Q: What does mTASK give for Na2Ag2ThS4 [C2/m]?
A: The calculated band gap Eg is 3.10 eV.

Q: What does r²SCAN give for inverse perovskite SnSr3O (-2.4% equibiaxial strain in (001)) (remark: without LO-TO splitting)?
A: The top zone-centre optical mode is 291 cm-1.

Q: What does PET-MAD-S 1.6 (machine-learned potential) give for BiCuOTe [P4/nmm, tetragonal] (uniaxial strain ε = +1.5% along [100])?
A: The minimum optical phonon frequency ω_min at the Γ point (imaginary modes negative) is 33.87 cm-1.

Q: What does BEEF-vdW give for Ti3Ir2NiAl3 [P-62m]?
A: The incompressibility is 168 GPa.

Q: What does r2SCAN+rVV10 give for MgKCsSe2 [I-4m2, tetragonal]?
A: The E_form is -1.15 eV per atom.

Task: estimate the SCAN result for SnPtMn2 [F-43m, cubic] (remark: not the ground state).
Answer: DOS near EF (about ±0.2 eV) 1.119 states/eV per atom, mean Fermi velocity ⟨vF⟩ 2.254 10⁵ m/s, spin polarization around the Fermi energy -73.77 % and max. atomic spin moment ms 3.995 μ_B

Q: What does PET-OMAD-S+D3(BJ) (machine-learned potential) give for MgLa2SnO6 [R-3]?
A: The mean atomic volume is 12.8 Å^3/atom.

Task: estimate the GFN1-xTB (tight binding) result for rutile-type RuO2 (under +3.38% shear between [100] and [001]).
Answer: strain energy 2.785 meV atom⁻¹ and σ_shear 2.474 GPa

In the lab, BiAgCs2Br6 (Fm-3m) shows a C44 of 10.1 GPa (single crystal, 293 K, Brillouin light scattering).
Task: estimate the PBEsol result for BiAgCs2Br6 double perovskite.
Answer: c44 7.28 GPa, Poisson's ratio (Voigt–Reuss–Hill average) 0.340, longitudinal acoustic velocity (polycrystalline average) 2.806 km/s, transverse elastic wave velocity in the polycrystal 1.380 km/s and Debye temperature ΘD from the average sound velocity 141.0 K

In the lab, SrCuBi (P63/mmc) shows a = 4.62, c = 8.84 Å (single crystal, single-crystal X-ray photographs).
Q: What does r²SCAN give for SrCuBi [P63/mmc]?
A: The unit-cell parameter a is 4.631 Å, the unit cell dimension c is 8.947 Å, the mass per unit volume is 7.197 g/cm3 and the mean nearest-neighbor separation is 2.945 Å.

Q: What does mBEEF give for AlZrSc [P4/nmm, tetragonal]?
A: The E_form is -0.33 eV per atom.

Q: What does LDA give for AlGa2N2As [P3m1, trigonal] (at 2 GPa)?
A: The mean atomic volume is 13.8 Å^3/atom.

Task: estimate the PBEsol result for ordered Zr0.5Ti0.5F3 [Fm-3m, cubic] (remark: not the ground state).
Answer: E_form -3.39 eV per atom

Task: estimate the PBEsol result for CdCaK2Sb2 [P-4m2, tetragonal] (uniaxial strain ε = +2.4% along [100]) (remark: without LO-TO splitting).
Answer: top zone-centre optical mode 208 cm-1

Q: What does PBEsol+U give for Co4P4Se3S [R3, rhombohedral]?
A: The εs is 22.9.

Task: estimate the HISS result for AlInSi2S6 [Cm] (+2.4% uniaxial strain along [100], other dimensions held).
Answer: calculated min. direct gap 2.888 eV

Task: estimate the LDA result for ordered MgS0.25Se0.75 [Pmmm, orthorhombic] (remark: doubtful: it includes the strain energy of another functional's geometry).
Answer: E_form -1.29 eV per atom

Task: estimate the HSEsol result for Zn3Ru2CuTi6 [Cmmm, orthorhombic].
Answer: mean atomic volume 14.4 Å^3/atom

Task: estimate the PET-OMAD-S (machine-learned potential) result for Li2GeSSe2 [Cmc21].
Answer: minimum optical phonon frequency ω_min at the Γ point (imaginary modes negative) 46.19 cm-1

Task: estimate the r2SCAN+rVV10 result for SrGe2BrCl5 [Cm] (remark: doubtful: the cells may differ in a second way, such as a distortion that only some of them made, so their differences needn't come from the stated change).
Answer: E_form -1.51 eV per atom

Task: estimate the PBEsol result for Ca5AsP7 [Cm, monoclinic] (remark: doubtful).
Answer: εs 17.4

Q: What does BEEF-vdW give for Pb6PtPdSr2 [Amm2, orthorhombic] (same cell size and shape as Sr2PdPtSn6)?
A: The DOS near EF (about ±0.2 eV) is 0.366 states/eV per atom.

Q: What does M05-2X give for BaB2HfO6 [R-3, rhombohedral]?
A: The calculated band gap Eg is 9.76 eV.

Task: estimate the r²SCAN result for Ga2In2BNP4 [Cm, monoclinic].
Answer: mean atomic volume 18.3 Å^3/atom

Q: What does LDA give for TeAsI [P63mc, hexagonal]?
A: The mean atomic volume is 29.9 Å^3/atom.

Task: estimate the HSE06 result for InNbHfC [P-3m1, trigonal].
Answer: calculated band gap Eg 0.00 eV

Q: What does r²SCAN give for Cu3La [R-3m, rhombohedral]?
A: The electrical resistivity at 300 K is 31.4 μΩ cm.

Task: estimate the PBEsol result for IrN2 [P21/c, monoclinic] (under biaxial strain of +2.4% in the (010) plane, other dimensions fixed).
Answer: strain energy 29.60 meV atom⁻¹ and mean in-plane normal stress in the tension-positive convention 20.51 GPa

Q: What does PBEsol give for Al2Pt4HfY [P-6m2, hexagonal]?
A: The DOS near EF (about ±0.2 eV) is 0.550 states/eV per atom, the isotropic shear modulus μ (Hill approximation) is 58.38 GPa, the Young's modulus E in the Hill approximation is 156.6 GPa, the c11 is 253.2 GPa, the c12 is 149.4 GPa and the c13 is 109.8 GPa.

Task: estimate the r²SCAN result for thortveitite-type Y2Si2O7 (+2% equibiaxial strain in (001)) (remark: without LO-TO splitting).
Answer: top zone-centre optical mode 1053 cm-1

Q: What does PBEsol give for SnInPd3Se2 [R-3m, rhombohedral]?
A: The mass per unit volume is 8.747 g/cm3, the mean nearest-neighbor separation is 2.573 Å, the unit-cell parameter a is 5.742 Å, the unit cell dimension c is 14.18 Å and the average Pd-site bond length (2 nearest neighbors) is 2.451 Å.

Task: estimate the r2SCAN+D3(BJ)-ATM result for ScBi2O4F [C2/m, monoclinic].
Answer: εs 50.2